Computed values

We ran HSE06 on CdAlSiN3 (space group P21) (+1.5% biaxial strain in the (100) plane) (remark: without LO-TO splitting) and found that its highest Γ-point phonon frequency is 898 cm-1.
We ran HSE06+D3(BJ) on 1T-VTe2 (space group P-3m1) (-3% biaxial strain in the (0001) plane) (remark: without LO-TO splitting) and found that its highest Γ-point phonon frequency is 274 cm-1.
We ran rVV10 on PbBr3 (space group C2/m) (+3.38% shear strain between [100] and [010]) (remark: without LO-TO splitting) and found that its highest Γ-point phonon frequency is 207 cm-1.
We ran MACE-MPA-0 (machine-learned potential) on HfFe4Pd (space group F-43m) (+2.25% shear strain between [110] and [001]) (remark: without LO-TO splitting) and found that its highest Γ-point phonon frequency is 249 cm-1.
When Li2GeSe3 (space group Imm2) is calculated with r2SCAN (remark: without LO-TO splitting), the highest Γ-point phonon frequency is 363 cm-1.
When BaPtZnIn (space group R3m) (+1.5% uniaxial strain along [0001]) is calculated with PBEsol (remark: without LO-TO splitting), the highest Γ-point phonon frequency is 190 cm-1.
When HgPbF6 (space group R-3) is calculated with PBE0 (remark: doubtful: it relaxed to a cell whose proportions differ from the given one's by over 8%; without LO-TO splitting), the highest Γ-point phonon frequency is 556 cm-1.
When Fe2InGe (space group Fm-3m) is calculated with PBEsol (remark: not the ground state; without LO-TO splitting), the highest Γ-point phonon frequency is 224 cm-1.
We ran PET-MAD-S 1.6 (machine-learned potential) on V3Mo2Pd (space group P4/mmm) (remark: without LO-TO splitting) and found that its highest Γ-point phonon frequency is 279 cm-1.
When Ca5OSe4 (space group I-4m2) is calculated with MACE-MPA-0+D3(BJ) (machine-learned potential) (remark: without LO-TO splitting), the highest Γ-point phonon frequency is 309 cm-1.
We ran PET-OMat-S (machine-learned potential) on Ti2SnN (space group R3m) (remark: without LO-TO splitting) and found that its highest Γ-point phonon frequency is 529 cm-1.
When InNbO4 (space group F-43m) is calculated with SevenNet-0 (machine-learned potential) (remark: without LO-TO splitting), the highest Γ-point phonon frequency is 968 cm-1. Measurements on InNbO4 (P2/c) find a highest zone-centre phonon of 817 cm⁻¹ (powder, Raman spectroscopy).
We ran PBEsol on Li3MoO3F3 (space group R3) (at 1.5 GPa) (remark: without LO-TO splitting) and found that its highest Γ-point phonon frequency is 923 cm-1.
We ran HSEsol on TaAs (space group P-62m) (remark: without LO-TO splitting) and found that its highest Γ-point phonon frequency is 293 cm-1. In experiments on TaAs (non-centrosymmetric body-centred tetragonal, I41md), the highest zone-centre phonon is 260.9 cm⁻¹ (single crystal, 300 K, polarized Raman scattering).
We ran MACE-MPA-0 (machine-learned potential) on Al4AsSb3 (space group R3m) (on the lattice of Ga4AsSb3) (remark: without LO-TO splitting) and found that its highest Γ-point phonon frequency is 318 cm-1.
When MnCo2Al3 (space group P4/mmm) is calculated with PET-OMat-S (machine-learned potential) (remark: without LO-TO splitting), the highest Γ-point phonon frequency is 389 cm-1.
We ran HSE06 on Ca3NSb (space group P63/mmc) (remark: without LO-TO splitting) and found that its highest Γ-point phonon frequency is 614 cm-1.
When In2Al3N4Sb (space group R3m) is calculated with PBEsol (remark: without LO-TO splitting), the highest Γ-point phonon frequency is 745 cm-1.
We ran PBEsol on 2H-AgAlO2 (+3% uniaxial strain along [0001], other dimensions held) (remark: without LO-TO splitting) and found that its highest Γ-point phonon frequency is 751 cm-1. Experimentally, unstrained AgAlO2 (3-layer polytype, R-3m) has a highest zone-centre phonon of 711 cm⁻¹ (powder, Raman).
We ran PET-OMat-S (machine-learned potential) on Ti5VNiPd (space group Pmm2) (+4.5% biaxial strain in the (100) plane) (remark: without LO-TO splitting) and found that its highest Γ-point phonon frequency is 314 cm-1.
When ZrRu3C (space group Pm-3m) is calculated with optB86b-vdW (remark: without LO-TO splitting), the highest Γ-point phonon frequency is 535 cm-1.
We ran optPBE-vdW on GeSbS3 (space group R-3) (remark: without LO-TO splitting) and found that its highest Γ-point phonon frequency is 361 cm-1.
When Zr2Ir3Cd2 (space group R-3m) (+2.4% uniaxial strain along [1-100], other dimensions held) is calculated with PET-OMat-S (machine-learned potential) (remark: without LO-TO splitting), the highest Γ-point phonon frequency is 185 cm-1.
We ran PBEsol on CuHg2AlSe4 (space group I-42m) (remark: without LO-TO splitting) and found that its highest Γ-point phonon frequency is 330 cm-1.